First-principles data

Task: estimate the DFT (LDA) result for In3Ga3Sb4As2 (space group P3m1).
Answer: calculated band-gap energy 0.00 eV

Q: What does DFT (LDA) give for Na2CaCl4 (space group Cmmm)?
A: The compression modulus is 23 GPa.

Task: estimate the r2SCAN+D3(BJ) result for 1T-SiTe2 (space group P-3m1) (+2% uniaxial deformation along [11-20]).
Answer: cell parameter a 3.761 angstrom, cell length c 6.721 angstrom, density 5.622 g/cm3, mean nearest-neighbour (NN) spacing 2.702 angstrom, minimum first-shell coordination distance d_min of Si 2.702 angstrom and longest Si bond length in the first coordination shell 2.719 angstrom
Measurements on unstrained SiTe2 (CdI2 type, P-3m1) find a density of 4.39 g/cm³ (pycnometry).

Task: estimate the DFT (PBEsol) result for LuGaB2O6 (space group R-3).
Answer: effective mass of electrons 0.58 m0

Q: What does mBJ give for BaCaPH (space group P6_3mc)?
A: The effective mass of electrons is 1.37 m0.

Task: estimate the DFT (r2SCAN) result for TiAs (space group P-6m2) (-1% biaxial strain in the (0001) plane).
Answer: calculated band-gap energy 0.00 eV
Measurements on unstrained TiAs (P63/mmc) find a band gap of 0 eV (metallic, no gap).

Task: estimate the DFT (PBEsol) result for LaGa3Al4 (space group P4/mmm).
Answer: average volume per atom 19.5 Å³/atom

Task: estimate the DFT (r2SCAN) result for SrMgO2 (space group P3_121) (at the lattice parameters of BaMgO2).
Answer: lowest optical-branch frequency at the BZ center (negative for an imaginary mode) 59.27 cm^-1, average high-frequency dielectric constant 3.116, mean long-wavelength refractive index 1.765 and birefringence (n_e − n_o) 0.014

Task: estimate the r2SCAN-L result for Ti2InB2 (space group Cmmm).
Answer: formation energy -0.62 eV atom⁻¹

Q: What does DFT (PBEsol) give for Ag2CuSiSSe3 (space group Cm) (remark: without LO-TO splitting)?
A: The maximum zone-center phonon frequency (no LO-TO splitting) is 452 cm^-1.

Q: What does AM05 give for LiTiIrSn (space group F-43m)?
A: The formation energy is -0.69 eV atom⁻¹.

Q: What does DFT (r2SCAN) give for ScY2AlN4 (space group P2/m) (remark: doubtful)?
A: The effective mass of electrons is 0.29 m0.

Q: What does PET-OMat-S (machine-learned potential) give for ScAlN2 (space group P3m1) (pressure: 5 GPa)?
A: The average volume per atom is 12.2 Å³/atom.

Task: estimate the DFT (r2SCAN) result for Rb2GaF5 (space group P4/mmm).
Answer: lowest optical-branch frequency at the BZ center (negative for an imaginary mode) 66.34 cm^-1, average high-frequency dielectric constant 1.928, mean long-wavelength refractive index 1.388 and birefringence (n_e − n_o) 0.028

Q: What does DFT (r2SCAN) give for CdSiCl6 (space group R-3)?
A: The average volume per atom is 22.3 Å³/atom.

Q: What does vdW-DF-C09 give for In4SnO8 (space group C2/m) (-2.4% uniaxial strain along [001], other dimensions held)?
A: The calculated minimum vertical band gap is 1.278 eV.

Q: What does DFT (PBEsol) give for La2Cu2Sn (space group Cmmm)?
A: The density is 7.500 g/cm3, the mean nearest-neighbour (NN) spacing is 2.802 angstrom, the cell parameter a is 4.423 angstrom, the lattice parameter b is 14.04 angstrom, the cell length c is 3.734 angstrom and the mean distance d_avg of the 6 nearest atoms from the La site is 3.056 angstrom.

Q: What does PET-OMat-S (machine-learned potential) give for Na2CdZnP2 (space group P-6m2) (remark: without LO-TO splitting)?
A: The maximum zone-center phonon frequency (no LO-TO splitting) is 328 cm^-1.

Task: estimate the hybrid DFT (HSE06) result for In2PSb (space group P3m1) (remark: doubtful: it includes the strain energy of another functional's geometry).
Answer: formation energy -0.21 eV atom⁻¹

Task: estimate the DFT (r2SCAN) result for Ti3AuN (space group Pm-3m) (biaxial ε_∥ = +1%, (001) plane).
Answer: magnetic moment 0.21 μB/atom

Task: estimate the DFT (r2SCAN) result for TaAu3 (space group P-6m2).
Answer: formation energy -0.02 eV atom⁻¹

Q: What does DFT (PBEsol) give for Ir6Cu3Mg2Zn (space group Cmm2) (remark: doubtful: it relaxed to a cell whose proportions differ from the given one's by over 8%)?
A: The compression modulus is 182 GPa.

Task: estimate the DFT (r2SCAN) result for YPd4CuGa2 (space group P4/mmm).
Answer: average DOS within approximately ±0.2 eV of the Fermi level 0.497 states/eV per atom

Task: estimate the DFT (PBEsol) result for InMoO4F (space group C2/m) (at 6 GPa).
Answer: lowest optical-branch frequency at the BZ center (negative for an imaginary mode) -47.29 cm^-1, average high-frequency dielectric constant 3.632 and mean long-wavelength refractive index 1.906

Task: estimate the hybrid DFT (HSE06) result for In2O3 (space group R-3) (+0.75% shear deformation between [11-20] and [1-100]).
Answer: calculated minimum vertical band gap 2.741 eV
Measurements on unstrained In2O3 (cubic, Ia-3) find a band gap of 2.8 eV.

Task: estimate the TASK result for Sr3PCl3 (space group Pm-3m).
Answer: hole effective mass (harmonic mean over directions) 0.544 m0

Q: What does DFT (LDA) give for Ag2GaScS4 (space group I-4) (remark: doubtful)?
A: The hole effective mass (harmonic mean over directions) is 2.004 m0.

Q: What does hybrid DFT (HSE06) give for Ti2NAs (space group P6_3/mmc)?
A: The average DOS within approximately ±0.2 eV of the Fermi level is 0.277 states/eV per atom, the G_H is 126.6 GPa, the aggregate Young's modulus Y (VRH) is 314.2 GPa, the elastic stiffness coefficient c11 is 331.1 GPa, the elastic stiffness coefficient c12 is 126.3 GPa and the elastic stiffness coefficient c13 is 133.9 GPa.

Q: What does DFT (PBEsol) give for Y2Rh (space group R-3m) (at the lattice parameters of La2Rh)?
A: The lowest optical-branch frequency at the BZ center (negative for an imaginary mode) is 122.6 cm^-1.

Q: What does DFT (LDA) give for Rb2TiF4Cl2 (space group C2/m)?
A: The average volume per atom is 18.8 Å³/atom.

Q: What does MS-B86bl give for ZrNi2P2 (space group I4/mmm) (+1% biaxial strain in the (100) plane)?
A: The average DOS within approximately ±0.2 eV of the Fermi level is 0.362 states/eV per atom, the strain energy E_s is 2.801 meV atom⁻¹ and the average in-plane stress (σ_xx + σ_yy)/2 (tensile > 0) is 3.371 GPa.

Q: What does AM05 give for LaNiBi (space group F-43m)?
A: The effective mass of electrons is 0.46 m0.